DFT results

Formula  Space group  System  Method  Result  expt.
SnCrSrCaO6  No. 216  -  r²SCAN  atomic volume 12.1 Å³ per atom  -
BaMg2Cu3  P4/mmm  -  r²SCAN  enthalpy of formation 0.09 eV per atom  -
Nb3Co2Rh  Cm  at 6 GPa  vdW-DF-C09  density of states within about 0.4 eV of the Fermi energy 1.054 states/eV per atom  -
CS14  No. 166  3 GPa  HSE06+D3(BJ)  computed band-gap energy 3.22 eV  -
SrSnHf2O6  R3  -  GW (G0W0@HSE06)  computed lowest direct band-gap energy E_dir 4.804 eV  -
palladium silicide (Pd2Si)  No. 194  -  r²SCAN  atomic volume 14.2 Å³ per atom  Pd2Si (P-62m): volume 13.94 Å³/atom (diffraction)
In2PdIrMg4  No. 187  -  vdW-DF3-opt1  density of states within about 0.2 eV of the Fermi energy 0.500 states/eV per atom  -
Ru4SiGe  No. 31  -  PBEsol  density of states within about 0.4 eV of the Fermi energy 0.829 states/eV per atom; G_VRH 107.9 GPa; polycrystalline Young's modulus (Hill) 286.1 GPa; Poisson's ratio (Hill) 0.325; aggregate compressional wave velocity VP 6.281 km s⁻¹; transverse sound velocity vt of the polycrystalline aggregate 3.195 km s⁻¹  -
Al4PtRu3  No. 166  under biaxial strain of +1.5% in the (0001) plane  PBEsol  strain energy 7.659 meV per atom; mean in-plane stress σ∥ (positive = tensile) 6.210 GPa  -
AlFeNi2C  P4/mmm  -  MS1  net magnetic moment μ 0.32 μB/atom  -
Bi2OS2  No. 129  -  DD-r2SCANH  computed band-gap energy 1.31 eV  optical gap 0.99 eV (from a Tauc plot that assumes a direct transition, at an unstated temperature, by diffuse reflectance, on a powder)
Ta2InAlO8  No. 8  -  PET-OMat-S (machine-learned potential)  wavenumber of the lowest-lying optical phonon at the Brillouin zone centre (negative if imaginary) 77.49 cm^-1  -